{"compound": "tetragonal V7Cr", "space_group": "I4/mmm, no. 139", "system": "(001)-plane biaxial strain: -1.5%", "method": "r2SCAN-L", "density of states N(E) averaged over approximately EF ± 0.2 eV [states/eV per atom]": 1.624, "energy difference ΔE with respect to the unstrained lattice [meV/atom]": 5.531, "average in-plane stress (tensile positive) [GPa]": -4.532}
{"compound": "hexagonal ZnN2", "space_group": "P6/mmm, no. 191", "method": "DFT (PBEsol)", "volume [Å³ per atom]": 12.9}
{"compound": "monoclinic ordered K1.5Rb0.5SnAs2", "space_group": "Cm, no. 8", "method": "MACE-MPA-0 (machine-learned potential)", "formation energy from the elements [eV per atom]": -0.42}
{"compound": "InAlZn2", "space_group": "P4/mmm", "method": "DFT-LDA", "remark": "doubtful", "mean Fermi speed [10⁵ m/s]": 10.69}
{"compound": "tetragonal ordered Sc0.5Ga0.25Al0.25N", "space_group": "P4/mmm, no. 123", "method": "DFT (PBEsol)", "harmonic mean of the directional hole effective masses [m0]": 0.260, "modulus of rigidity (Hill average) [GPa]": 159.7, "polycrystalline Young's modulus (Hill) [GPa]": 384.8, "elastic stiffness coefficient c11 [GPa]": 462.5, "elastic stiffness coefficient c12 [GPa]": 66.54}
{"compound": "rhombohedral ordered In0.75Ga0.25As0.75Sb0.25", "space_group": "R3m, no. 160", "method": "DFT (r2SCAN)", "remark": "without LO-TO splitting", "highest phonon wavenumber at q = 0 (without LO–TO splitting) [1/cm]": 248}
{"compound": "L12 Fe3Pt", "space_group": "Pm-3m", "system": "+3% biaxial strain in the (111) plane, other dimensions held", "method": "SCAN", "density of states N(E) averaged over approximately EF ± 0.2 eV [states/eV per atom]": 0.743, "mean Fermi speed [10⁵ m/s]": 3.317, "spin polarization P close to the Fermi level [%]": -73.44, "highest spin moment of any atom [μB]": 3.120, "experimental value": "unstrained Fe3Pt (Pm-3m): ordered moment 2.7 μB (for Fe)"}
{"compound": "CaY3", "space_group": "P4/mmm", "method": "DFT (PBEsol)", "phonon-limited in-plane resistivity ρab at room temperature [micro-ohm cm]": 65.24, "300 K lattice-scattering resistivity along c [micro-ohm cm]": 75.97, "λ": 0.471, "conduction-electron mean free path at room temperature [nm]": 2.884}
{"compound": "triclinic Sn2Ge7CSi2", "space_group": "P1, no. 1", "method": "DFT (PBEsol)", "density of states N(E) averaged over approximately EF ± 0.4 eV [states/eV per atom]": 0.110}
{"compound": "RhCu2Ga", "space_group": "P4/mmm", "system": "+3% uniaxial strain along [110]", "method": "hybrid DFT (HSE06)", "remark": "without LO-TO splitting", "highest phonon wavenumber at q = 0 (without LO–TO splitting) [1/cm]": 236}
{"compound": "cubic Zr8CN", "space_group": "Fm-3m, no. 225", "method": "DFT (PBEsol)", "bulk modulus K [GPa]": 140}
{"compound": "triclinic ordered Mg0.5Cd0.5Se0.75S0.25", "space_group": "P1, no. 1", "method": "DFT (r2SCAN)", "harmonic mean of the directional hole effective masses [m0]": 0.547, "max. Γ phonon freq. (computed cell) [1/cm]": 344.3, "ΔH_mix relative to MgCdSe2 (Pc) and MgCdS2 (Pc) [meV/atom]": -4.810}
{"compound": "MgZrIrCo", "space_group": "F-43m", "system": "+3% biaxial strain in the (110) plane, other dimensions held", "method": "MN15-L", "density of states N(E) averaged over approximately EF ± 0.2 eV [states/eV per atom]": 0.367, "mean Fermi speed [10⁵ m/s]": 3.368}
{"compound": "tetragonal ordered Rb1.5K0.5Se", "space_group": "P-4m2, no. 115", "method": "hybrid DFT (HSE06)", "electron band mass [m0]": 0.33}
{"compound": "cubic Sr8IrRu3", "space_group": "Pm-3m, no. 221", "method": "DFT (r2SCAN)", "crystal density [g/cm^3]": 5.283, "average nearest-neighbor distance [Å]": 3.125, "lattice parameter a [Å]": 7.218, "Ir–neighbour distance averaged over the 8 closest atoms [Å]": 3.125, "Ru–neighbour distance averaged over the 8 closest atoms [Å]": 3.126}
{"compound": "tetragonal Al7PSb6", "space_group": "I-4m2, no. 119", "method": "DFT (r2SCAN)", "remark": "without LO-TO splitting", "highest phonon wavenumber at q = 0 (without LO–TO splitting) [1/cm]": 381}
{"compound": "triclinic VMoS3Se", "space_group": "P1, no. 1", "method": "rVV10", "volume [Å³ per atom]": 18.7}
{"compound": "FeB-type TiSi", "space_group": "Pnma", "system": "+2.25% shear strain between [100] and [010]", "method": "DFT-LDA", "density of states N(E) averaged over approximately EF ± 0.2 eV [states/eV per atom]": 0.318, "energy difference ΔE with respect to the unstrained lattice [meV/atom]": 3.728, "shearing stress [GPa]": 3.738}
{"compound": "tetragonal Y2MoNbSi2", "space_group": "P-4m2, no. 115", "method": "DFT (r2SCAN)", "remark": "doubtful: two programs disagree under PBEsol", "density of states N(E) averaged over approximately EF ± 0.2 eV [states/eV per atom]": 0.419}
{"compound": "Mg2GeSe4", "space_group": "I-42m", "method": "DFT (PBEsol)", "modulus of rigidity (Hill average) [GPa]": 10.49, "polycrystalline Young's modulus (Hill) [GPa]": 27.93, "elastic stiffness coefficient c11 [GPa]": 43.05, "elastic stiffness coefficient c12 [GPa]": 17.43, "elastic stiffness coefficient c13 [GPa]": 24.88}
{"compound": "wurtzite MgTe", "space_group": "P63mc, no. 186", "system": "ε_biax = +1.5% in the (0001) plane, all other strains zero", "method": "PET-OMAD-S+D3(BJ) (machine-learned potential)", "frequency of the lowest Γ-point optical mode (negative values denote imaginary frequencies) [1/cm]": 33.49}
{"compound": "monoclinic Mg3SOSe", "space_group": "Cc, no. 9", "method": "SCAN+rVV10", "ΔH_mix relative to Mg3S2Se (Cc) and Mg3O2Se (Cc) [meV/atom]": 47.52}
{"compound": "tetragonal RuSn2", "space_group": "I4/mcm, no. 140", "system": "(110)-plane biaxial strain: -1%", "method": "PET-OMAD-S (machine-learned potential)", "energy difference ΔE with respect to the unstrained lattice [meV/atom]": 2.769, "average in-plane stress (tensile positive) [GPa]": -2.343}
{"compound": "tetragonal LaZnSi", "space_group": "I41md, no. 109", "method": "rVV10", "formation energy from the elements [eV per atom]": -0.59}